First-principles data

Task: estimate the DFT-PBEsol result for Fe₃Co₃Pd₂Ni₄ (#8) (+3.6% uniaxial strain parallel to [100]).
Answer: volume 12 Å³ per atom

Q: What does LAK give for MgCo₆P₄ (#187) (+2% uniaxial strain parallel to [0001])?
A: The volume is 11 Å³ per atom.
In the lab, unstrained MgCo6P4 (P-6m2) shows a volume of 11.62 Å³/atom (diffraction).

Task: estimate the PET-OMAD-S+D3(BJ) (machine-learned potential) result for WZ indium phosphide (under biaxial strain of -2% in the (0001) plane).
Answer: volume 24 Å³ per atom
Measurements on unstrained InP (F-43m) find a volume of 25.41 Å³/atom (diffraction).

Q: What does GFN1-xTB (tight binding) give for 2H-WS2 (P63/mmc) (-1.5% uniaxial strain along [11-20]) (remark: doubtful: it relaxed to a cell whose proportions differ from the given one's by over 8%)?
A: The volume is 17 Å³ per atom.
Experimentally, unstrained WS2 (P63/mmc) has a volume of 17.68 Å³/atom (diffraction).

Q: What does DFT-PBEsol give for copper(II) selenide (#216)?
A: The volume is 20 Å³ per atom.
In the lab, CuSe (P63/mmc) shows a volume of 19.31 Å³/atom (diffraction).

Q: What does DFT-PBEsol give for CoNiSi₄ (#12)?
A: The volume is 13 Å³ per atom.

Task: estimate the DFT-r2SCAN result for nickel(II) sulfide (#84).
Answer: volume 14 Å³ per atom
In experiments on NiS (R3m), the volume is 13.96 Å³/atom (diffraction).

Task: estimate the DFT-PBEsol result for CoNiSi₂ (#31) (under biaxial strain of -1.5% in the (100) plane).
Answer: volume 12 Å³ per atom

Task: estimate the DFT-r2SCAN result for chalcopyrite AGSe.
Answer: volume 25 Å³ per atom
Measurements on it find a volume of 24.26 Å³/atom (diffraction).

Q: What does MACE-MPA-0 (machine-learned potential) give for Mg₃Y₂As₄ (#215) (under biaxial strain of +0.75% in the (001) plane)?
A: The volume is 30 Å³ per atom.

Q: What does vdW-DF-C09 give for YH₂F (#123) (at 3 GPa)?
A: The volume is 18 Å³ per atom.

Task: estimate the PET-OMat-S (machine-learned potential) result for double perovskite Cs₂NaInF₆.
Answer: volume 19 Å³ per atom
When it is measured, the volume is 17.65 Å³/atom (diffraction).

Q: What does DFT-PBEsol give for FeCoPtNi (#47) (-0.8% uniaxial strain parallel to [001])?
A: The volume is 12 Å³ per atom.

Q: What does PET-OMAD-S (machine-learned potential) give for Sn₃C₂Ge (#186) (under biaxial strain of +1.5% in the (112̄0) plane)?
A: The volume is 20 Å³ per atom.

Task: estimate the MACE-MPA-0 (machine-learned potential) result for KFe₂BiAs (#107).
Answer: volume 23 Å³ per atom

Q: What does DFT-PBEsol give for scandium niobate (#31) (-3% uniaxial strain parallel to [001])?
A: The volume is 11 Å³ per atom.

Q: What does DFT-PBEsol give for GaPb (#194)?
A: The volume is 26 Å³ per atom.

Task: estimate the MACE-MPA-0 (machine-learned potential) result for MgCd₂O₃ (#164) (under biaxial strain of -1% in the (0001) plane).
Answer: volume 12 Å³ per atom

Task: estimate the DFT-PBEsol result for Hg2SeTe (R3m).
Answer: volume 32 Å³ per atom

Task: estimate the PET-OMat-S (machine-learned potential) result for LuTbTe₂ (#166).
Answer: volume 29 Å³ per atom

Q: What does DFT-PBE give for Ge₃Si₃N₈ (#5) (under biaxial strain of +2.4% in the (010) plane)?
A: The volume is 11 Å³ per atom.

Q: What does PET-OMat-S (machine-learned potential) give for Pt₂Ni₂GeSi₃ (#6) (+0.5% uniaxial strain parallel to [010])?
A: The volume is 14 Å³ per atom.

Task: estimate the DFT-PBE result for KTlIn₂C₂ (#187).
Answer: volume 22 Å³ per atom

Task: estimate the Vashishta (force field) result for silica (#227) (-1.2% uniaxial strain parallel to [111]).
Answer: volume 17 Å³ per atom
As measured, unstrained SiO2 (Fd-3m) has a volume of 15.04 Å³/atom (diffraction).

Task: estimate the PET-MAD-S 1.6 (machine-learned potential) result for ScInN₂ (#123).
Answer: volume 12 Å³ per atom

Task: estimate the DFT-PBE result for Pt₃IrAl₄ (#146) (-2% uniaxial strain parallel to [0001]).
Answer: volume 15 Å³ per atom

Task: estimate the optB88-vdW result for Ca5OSe4 (I4/mmm) (at 2 GPa).
Answer: volume 23 Å³ per atom

Q: What does DFT-PBE give for Cu₄AlGa₃O₈ (#164)?
A: The volume is 11 Å³ per atom.

Q: What does DFT-PBE give for Ti2GaSeS2 (C2)?
A: The volume is 17 Å³ per atom.

Q: What does DFT-r2SCAN give for cubic perovskite PbMoO3 (Pm-3m)?
A: The volume is 13 Å³ per atom.

Q: What does SevenNet-l3i5 (machine-learned potential) give for BiScO3 (Pnma) (-3% uniaxial strain along [100])?
A: The volume is 13 Å³ per atom.
As measured, unstrained BiScO3 (C2) has a volume of 13.73 Å³/atom (diffraction).

Task: estimate the PET-OMat-S (machine-learned potential) result for BeS2 (Cccm).
Answer: volume 21 Å³ per atom